Calculated properties

GGA-PBE gives anatase TiO2 (I4_1/amd, #141) (under 6 GPa) a cell volume per atom of 11.3 Å^3/atom. In the lab, TiO2 (I41/amd) at ambient pressure shows a volume of 11.36 Å³/atom (diffraction).
RPBE gives Sr2TiSnO6 (I4/m, #87) a cell volume per atom of 13.3 Å^3/atom.
PET-OMat-S (machine-learned potential) predicts that Ti2TaNbO8 (Pm) (+2.4% biaxial strain in the (100) plane) has a cell volume per atom of 11.7 Å^3/atom.
PET-OMAD-S (machine-learned potential) gives AgSbSe2 (P3m1) a cell volume per atom of 29.0 Å^3/atom.
GGA-PBEsol predicts that LaYO3 (P3m1) has a cell volume per atom of 14.6 Å^3/atom.
GGA-PBE gives LaIrIn5 (P4/mmm, #123) a cell volume per atom of 25.0 Å^3/atom.
PET-OMAD-S (machine-learned potential) predicts that ZrMoC2 (P4/mmm, #123) (+0.75% biaxial strain parallel to (001)) has a cell volume per atom of 11.5 Å^3/atom.
rev-vdW-DF2 gives AlB4N4P (Cm, #8) (under 5 GPa) a cell volume per atom of 9.5 Å^3/atom.
PET-MAD-S 1.6 (machine-learned potential) predicts that NbHfSiGe (Pmmm, #47) has a cell volume per atom of 17.3 Å^3/atom.
GGA-PBE predicts that BaAu4Bi2 (R-3m) has a cell volume per atom of 28.1 Å^3/atom.
PET-MAD-S 1.6 (machine-learned potential) predicts that TiHfCSi (R3m, #160) (under 6 GPa) has a cell volume per atom of 13.8 Å^3/atom.
AM05 predicts that K3VO4 (I-42m, #121) (under 4 GPa) has a cell volume per atom of 18.5 Å^3/atom. As measured, K3VO4 (I-42m) at ambient pressure has a volume of 17.82 Å³/atom (diffraction).
SCAN gives alpha-NiS (P6_3/mmc, #194) a cell volume per atom of 13.0 Å^3/atom. When it is measured, the volume is 13.60 Å³/atom (diffraction).
WC predicts that cubic CaZrO3 has a cell volume per atom of 13.7 Å^3/atom. When it is measured, the volume is 12.99 Å³/atom (diffraction).
PBEsol+U predicts that MnTe (R-3m, #166) has a cell volume per atom of 25.1 Å^3/atom. Measurements on MnTe (P63/mmc) find a volume of 25.20 Å³/atom (diffraction).
r2SCAN meta-GGA predicts that beta-Ge3N4 (P63/m) has a cell volume per atom of 12.4 Å^3/atom.